Computed values

| compound | space group | case | functional | remark | result | experimental value |
|---|---|---|---|---|---|---|
| LuYCo2C2 | P-4m2 | double counting: fixed, bands: pbesol, kelvin: 600 | PBEsol+DMFT at 600 K with a fixed double counting | - | magnetic ions' share of the states at the poorer edge of the gap by DMFT, taken as 0 if there is no gap or a wide band sets it 0.00 % | - |
| Au2HfS3 | P-3m1 | - | r2SCAN+rVV10 | - | density 8.01 g/cm³; energy above competing phases 42 meV/atom; cohesive energy 4.81 eV/atom | - |
| TiW2Mn4B4 | I4/mmm | - | r2SCAN | - | density 9.88 g/cm³; cohesive energy 5.62 eV/atom; states at Fermi level 0.548 per eV per atom | - |
| SrCaWO5 | P2_12_12_1 | - | r2SCAN | - | energy of formation -2.96 eV/atom | - |
| Zr3Ta14Mn13 | P4/mmm | - | r2SCAN | - | density 12.86 g/cm³; energy above competing phases 23 meV/atom; cohesive energy 5.77 eV/atom; states at Fermi level 0.37 per eV per atom | - |
| Ag3Ga2P3 | Pm | - | r2SCAN+rVV10 | - | volume 18.8 Å³/atom | - |
| YTaF8 | P-1 | - | r2SCAN+rVV10 | - | density 5.56 g/cm³; energy above competing phases -15 meV/atom; cohesive energy 5.90 eV/atom | - |
| BaTi2Se5 | Cm | - | r2SCAN | - | density 5.18 g/cm³; cohesive energy 4.58 eV/atom | - |
| La2CuAlO6 | R32 | - | r2SCAN+U | - | largest atomic moment 0.89 μB; magnetisation 0.00 T; lead of parallel spins over the best other order -291 meV per magnetic atom | - |
| CaLaCuFeO5 | P4mm | (110) surface | r2SCAN+U | - | surface energy 1.37 J/m2 | - |
| Mn3O2S | C2/m | - | r2SCAN | - | volume 14.9 Å³/atom | - |
| Ta3B | R-3c | - | r2SCAN | - | volume 15.8 Å³/atom | - |
| TcCCl7 | C2/m | - | r2SCAN+rVV10 | - | density 2.80 g/cm³; energy above competing phases 9 meV/atom; cohesive energy 3.32 eV/atom | - |
| CuMnO2 | C2/c | - | r2SCAN+U | - | bulk modulus 137 GPa | CuMnO2 (monoclinic distorted delafossite, C2/m): bulk modulus 116 GPa (powder, synchrotron XRD in diamond anvil cell) |
| delta1-molybdenum mononitride | - | - | r2SCAN | - | density 9.06 g/cm³; cohesive energy 5.62 eV/atom; states at Fermi level 0.53 per eV per atom | MoN (hexagonal): density 9.18 g/cm³ (theoretical (full) density) |
| Rb2KZrSeClF4 | I4mm | - | diffusion Monte Carlo on cohesion (with LDA's fixed nodes, against r2SCAN) | - | correction by diffusion Monte Carlo to the cohesive energy 0.00 eV per atom | - |
| Zn2OSe | P4/nmm | - | r2SCAN+rVV10 | - | energy of formation -0.94 eV/atom | - |
| K2GaAlS4 | I-4 | - | derived from r2SCAN and from the RPA on formation and cohesion (on r2SCAN's orbitals) | - | disagreement between the RPA's formation energy and the functional's 0.04 eV per atom | - |
| dichromium pentoxide | Pmmn | - | r2SCAN+U | - | shear modulus 29 GPa; Young's modulus 72 GPa | - |
| Mg2VO3 | C2/m | - | r2SCAN+U | - | gain of a spin spiral over the lowest collinear order 0.0 meV per magnetic atom; angle from collinear of the spiral's nearest spins that turn 0.00 °; twist of the spin spiral 0 ° per nm | - |
| AgSi3As5 | P21/m | - | r2SCAN+rVV10 | - | density 4.81 g/cm³; energy above competing phases 87 meV/atom; cohesive energy 3.67 eV/atom; states at Fermi level 0.16 per eV per atom | - |
| Tl4TiO4 | P-1 | - | r2SCAN+rVV10 | - | energy of formation -1.61 eV/atom | - |
| Ni2Au | P4/nmm | - | r2SCAN | - | density 13.45 g/cm³; energy above competing phases 80 meV/atom; cohesive energy 4.16 eV/atom; states at Fermi level 0.70 per eV per atom | - |
| V2FeIr | Fm-3m | - | r2SCAN | - | net moment 0.24 μB/atom | - |
| CaSc3O5 | Cmcm | - | r2SCAN | - | net moment 0.00 μB/atom | - |
| Ti2Pd2In | P4/mbm | double counting: fixed, bands: r2scan, kelvin: 600 | r2SCAN+DMFT at 600 K with a fixed double counting, paramagnetic | - | paramagnet's gap by DMFT 0.0 eV; mass enhancement by DMFT 1.20; electronic heat capacity coefficient γ by DMFT, per formula unit 12.5 mJ/(mol K²); paramagnet's largest lasting local moment along one axis by DMFT 0.19 μB; largest instantaneous local moment along one axis by DMFT 1.60 μB | - |
| Au3IrOF4 | P1 | - | r2SCAN+rVV10 | the magnetic order is undecided | net moment 0.03 μB/atom | - |
| Ge2MoS7 | P2 | - | r2SCAN | - | net moment 0.00 μB/atom | - |
| AlNb2O6 | P4_2/mnm | double counting: following, bands: pbesol, kelvin: 600 | PBEsol+DMFT at 600 K, paramagnetic | - | paramagnet's gap by DMFT 0.0 eV; paramagnet's largest lasting local moment along one axis by DMFT 0.33 μB; largest instantaneous local moment along one axis by DMFT 1.40 μB | - |
| Mo2TcB2 (110) surface | P4/mbm | - | r2SCAN | - | surface energy 3.16 J/m2 | - |
| HfFe4Si2 (211) surface | Pnnm | - | r2SCAN | - | work function 4.37 eV | - |
| CaSc2Si2 | Pmmn | - | r2SCAN | - | energy of formation -0.69 eV/atom | - |